Crystal & Space group & Case & lab value & Method & Remark & Result \\
\hline
NbTiRuC & P-6m2 & - & - & HSE06 & - & E$_f$ -0.60 eV per atom \\
Be1 Ca1 P2 Sr1 & Cmc2$_1$ & - & - & r²SCAN & - & effective mass of electrons 0.40 m0 \\
Ga2 N1 Sb1 & Cm & - & - & PBEsol & - & density of states N(E) averaged over approximately E$_F$ ± 0.2 eV 0.186 states/eV per atom \\
Cd3 Mg2 Se5 & I$\bar{4}$m2 & -0.5% isotropic strain within the (001) plane & - & PBEsol & doubtful & low-frequency dielectric constant 9.2 \\
Al2 Ge1 S1 & I$\bar{4}$2d & - & - & HSE06 & - & effective mass of electrons 0.32 m0 \\
Au2 Cs3 P2 Rb1 & Pm & - & - & HSE06 & - & polycrystalline transverse sound velocity 0.972 km s⁻¹; Debye temperature from elastic constants 99.80 K \\
Ca1 F6 Ge1 & Fm$\bar{3}$m & - & - & TM & doubtful & reciprocal of the direction-averaged inverse hole effective mass 4.470 m0 \\
Ca1 Cd1 O2 & R$\bar{3}$m & - & - & PBEsol & - & elastic constant C$_{13}$ 85.20 GPa; elastic constant C$_{33}$ 197.3 GPa; elastic constant C$_{44}$ 49.80 GPa; isotropic Poisson ratio (VRH) 0.309; longitudinal wave speed c$_L$ in a polycrystal 5.914 km s⁻¹; polycrystalline transverse sound velocity 3.111 km s⁻¹ \\
Cr1 W2 & C2/m & - & - & r²SCAN & - & density of states N(E) averaged over approximately E$_F$ ± 0.2 eV 0.512 states/eV per atom \\
In1 Ti3 Zn2 & P4/mmm & - & - & HSE06 & - & calculated energy band gap 0.00 eV \\
TlAsF$_6$ (thallium(I) hexafluoroarsenate) & R$\bar{3}$ & - & - & QSGW & - & calculated energy band gap 9.68 eV \\
Hf2 O8 Si1 Sn1 & Cmm2 & - & - & LDA+U & - & V/N 10.9 Å³/atom \\
F6 Ni2 Sr1 & P$\bar{3}$1m & - & - & PBEsol & - & V/N 13.7 Å³/atom \\
Cu1 Ga1 Ir1 Ti1 & F$\bar{4}$3m & - & - & MACE-MPA-0 (machine-learned potential) & - & lowest zone-centre optic mode frequency (negative when imaginary) 89.20 1/cm \\
Cd1 Cu2 Ge1 S2 Se2 & Fmm2 & - & - & PBEsol & - & V/N 20.9 Å³/atom \\
WN2 & P-6m2 & +2.4% biaxial strain in the (10-10) plane & unstrained WN2 (R-3m): volume 13.18 Å³/atom (diffraction) & r2SCAN+SOC & - & V/N 9.8 Å³/atom \\
N2 O1 Zr2 & I4/mmm & - & - & OFR2 & - & V/N 17.7 Å³/atom \\
Fe5 Ge1 & Cmmm & - & - & TM & - & density of states N(E) averaged over approximately E$_F$ ± 0.2 eV 0.722 states/eV per atom; spin polarisation near the Fermi level -16.07 %; maximum local spin moment 2.505 μB \\
Ni3SnN & Pm-3m & +3% biaxial strain in the (111) plane, other dimensions held & - & PBEsol & - & density of states N(E) averaged over approximately E$_F$ ± 0.2 eV 0.813 states/eV per atom; E$_{strained}$ − E$_{unstrained}$ 25.26 meV per atom; mean in-plane stress (negative in compression) 10.85 GPa \\
As1 Be2 P3 Si2 & C2 & - & - & PET-OMat-S (machine-learned potential) & - & polycrystalline transverse sound velocity 4.715 km s⁻¹; Debye temperature from elastic constants 597.9 K \\
As1 B2 Ga2 N2 Sb1 & Cm & - & - & r²SCAN & without LO-TO splitting & highest phonon wavenumber at q = 0 (without LO–TO splitting) 830 1/cm \\
In2 O6 Sn1 Zn1 & R3 & +2.4% strain applied along the [0001] axis & - & r²SCAN & - & E$_{strained}$ − E$_{unstrained}$ 3.713 meV per atom; uniaxial stress (+ tensile, − compressive) 4.131 GPa \\
α-germanium monotelluride & R3m & - & GeTe (Fm-3m): volume 27.16 Å³/atom (diffraction) & LDA & - & V/N 25.4 Å³/atom \\
Ir1 Na1 Se2 & R$\bar{3}$m & - & - & PBEsol & - & V/N 20.3 Å³/atom \\
LiSO$_3$F (lithium fluorosulfate) & C2/m & +0.75% isotropic strain within the (001) plane & - & r2SCAN+D3(BJ) & - & lowest zone-centre optic mode frequency (negative when imaginary) 17.92 1/cm \\
Al1 Co2 Si2 & P$\bar{3}$m1 & +0.75% isotropic strain within the (10$\bar{1}$0) plane & - & HSE12s & without LO-TO splitting & highest phonon wavenumber at q = 0 (without LO–TO splitting) 428 1/cm \\
MnS (manganese monosulfide) & I$\bar{4}$m2 & - & MnS (Fm-3m): density 4 g/cm³ & PBEsol & - & a 3.835 Å; lattice parameter c 5.222 Å; ρ 3.762 g cm⁻³; nearest-neighbor distance averaged over all atoms 2.320 Å \\
Ba4 Ge1 Si1 Te8 & Pm & - & - & PBEsol & - & E$_f$ -1.04 eV per atom \\
RhPt2Zn & Cmmm & -4.5% biaxial strain in the (001) plane & - & HSEsol & - & average band velocity magnitude at E$_F$ 5.843 10⁵ m/s; E$_{strained}$ − E$_{unstrained}$ 80.19 meV per atom; mean in-plane stress (negative in compression) -21.41 GPa \\
Be3CdZn3S7 & R3m & - & - & PET-OMAD-S (machine-learned potential) & - & elastic constant C$_{44}$ 26.42 GPa; isotropic Poisson ratio (VRH) 0.310; longitudinal wave speed c$_L$ in a polycrystal 5.758 km s⁻¹; polycrystalline transverse sound velocity 3.020 km s⁻¹; Debye temperature from elastic constants 385.7 K \\
Ga1 In1 S2 Se1 & Cmc2$_1$ & -2.25% strain applied along the [010] axis & - & rVV10 & - & V/N 23.9 Å³/atom \\
Cd1 Pt5 Sb1 & P4/mmm & - & - & optB86b-vdW & - & V/N 17.6 Å³/atom \\